Calculated properties

formula; symmetry; case; theory; remark; result; lab value
Ni8SnAs2; P-1; (001) surface, 18.0 Å film; GGA-PBEsol; -; density of states N(E) averaged over approximately E_F ± 0.2 eV 0.736 states/eV per atom; -
TaNiSi; R-3m; (11-20) surface, 3.9 Å film; r2SCAN meta-GGA; -; computed bandgap energy 0.00 eV; -
Hf3Nb2C3N2; I4/mmm, No. 139; -; HSE06 hybrid DFT; doubtful: it includes the strain energy of another functional's geometry; formation energy per atom -1.22 eV atom⁻¹; -
Pd2Zn5; P4/mbm; (100) surface, 13.1 Å film; OFR2; -; work function 4.31 eV; -
Hf2Zn2Ga; Cmmm, No. 65; -; DFT-LDA; -; computed bandgap energy 0.00 eV; -
RuPtCuAl; Pmmm, No. 47; -; GGA-PBEsol; -; V/N 13.2 Å³/atom; -
ceria (CeO2); Fm-3m, No. 225; -; HSEsol; -; computed E_g^dir 3.730 eV; smallest direct gap = 3.27 eV (cubic fluorite, powder, UV-vis absorption)
ordered Sn0.5Ge0.5Si2C2; Cm, No. 8; -; GGA-PBEsol; -; V/N 13.0 Å³/atom; -
Rb2MnHgCl6; Fm-3m, No. 225; (100) surface plane, t_film = 7.2 Å; GGA-PBEsol; not the ground state; surface formation energy 0.18 J/m2; -
Mg3Au2In; Pmc2_1, No. 26; (110) surface plane, t_film = 7.9 Å; TM; -; computed bandgap energy 0.00 eV; -
W2TiSi2C5; P3m1; Al substituting for Si (site 2 of 2), 1 in 8; MACE-MPA-0 (machine-learned potential); -; substitution energy E_sub 0.20 eV; -
ordered Si0.5Ge0.5; P2_1/m, No. 11; -; SevenNet-l3i5 (machine-learned potential); -; V/N 22.0 Å³/atom; -
K2AuBr4; P4/mmm; neutral Br vacancy, 28-atom cell, from the pure elements; r²SCAN+D3(BJ); -; defect formation energy 1.38 eV; -
ZnGeAs2; P-4m2; Si substituting for Ge, 1 in 8; r2SCAN meta-GGA; -; density of states N(E) averaged over approximately E_F ± 0.4 eV 0.051 states/eV per atom; -
YScAsTe; Cm, No. 8; -; MACE-MPA-0 (machine-learned potential); -; V/N 25.1 Å³/atom; -
CoRuCu10; Cm, No. 8; -; r2SCAN meta-GGA; -; "mean bond length at the Co site for 12-fold coordination 2.553 Å; mean bond length at the Ru site for 12-fold coordination 2.567 Å"; -
Sc3ZrPd2; P4/mmm; -; PET-OMat-S (machine-learned potential); -; formation energy per atom -0.59 eV atom⁻¹; -
Bi2Ti4O11; C2/m, No. 12; In incorporated on the Ti sublattice (site 2 of 2), on 1 of 8 sublattice sites; MS-PBEl; doubtful: it includes the strain energy of another functional's geometry; substitution energy E_sub 6.95 eV; -
CaRhCoP2; I-4m2, No. 119; -; GGA-PBEsol; without LO-TO splitting; ω_max(Γ) 375 cm⁻¹; -
CrMoCN; P3m1, No. 156; (11-20) surface plane, t_film = 5.6 Å; BEEF-vdW; -; computed bandgap energy 0.00 eV; -
Ti4WGe3; C2/c, No. 15; neutral vacancy on the Ge sublattice (next to 8 Ti and 2 W), calculated in a cell of 32 atoms; r²SCAN+SOC; -; density of states N(E) averaged over approximately E_F ± 0.4 eV 0.787 states/eV per atom; -
BaMgAgGe2; I-4m2, No. 119; -; HISS+SOC; -; computed bandgap energy 0.00 eV; -
2H-ScCuO2; P6_3/mmc, No. 194; vanadium incorporated on the Cu sublattice, 25% V-doped; DFT-LDA; doubtful: the moment doesn't fit the electron count, so bands are partly filled on this k-mesh; "total magnetization of the cell 1.821 Bohr magnetons; largest local magnetic moment (spin contribution) 1.433 Bohr magnetons"; -
Cd2HgSeTe2; Cm, No. 8; (010) surface plane, t_film = 9.0 Å; MS2; -; EA 4.12 eV; -
ordered In0.25Al0.75As0.75Sb0.25; R3m, No. 160; (11-20) surface plane, t_film = 6.3 Å; HSE06 hybrid DFT; -; computed E_g^dir 0.886 eV; -
Ba2GaSi3; Fmmm, No. 69; neutral vacancy on the Ga sublattice, calculated in a cell of 24 atoms; HSE06 hybrid DFT; -; density of states N(E) averaged over approximately E_F ± 0.4 eV 0.365 states/eV per atom; -
RuCo3Cu; R3m, No. 160; (11-20) surface plane, t_film = 7.6 Å; BEEF-vdW; -; work function 4.61 eV; -
TaNb3C2N2; P-6m2; -; HSEsol+SOC; -; density of states N(E) averaged over approximately E_F ± 0.4 eV 0.317 states/eV per atom; -
ordered SrYAuSe0.5S2.5; Pm, No. 6; -; PET-OMAD-S (machine-learned potential); -; "isotropic shear modulus μ (Hill approximation) 28.55 GPa; polycrystalline Young's modulus (Hill) 72.99 GPa; highest Γ-point phonon frequency of the simulation cell 277.3 cm⁻¹; alloy formation enthalpy from the P21/m parent compounds SrYAuSe3 and SrYAuS3 17.69 meV atom⁻¹; Poisson's ratio (Voigt–Reuss–Hill average) 0.279; longitudinal acoustic velocity (polycrystalline average) 3.981 km s⁻¹"; -
NbSe4; P4/mcc, No. 124; (100) surface plane, t_film = 5.9 Å; GGA-PBEsol; -; work function 4.40 eV; -
Cu2ZnI4; I-42m; (101) surface, 21.3 Å film; GGA-PBEsol; -; EA 3.32 eV; -
ordered In0.6Ga0.4P; C2, No. 5; neutral vacancy on the In sublattice (site 2 of 2), calculated in a cell of 30 atoms; GGA-PBEsol; -; "computed width of the largest electronic gap close to E_F 0.902 eV; computed E_LUMO − E_HOMO 0.000 eV"; -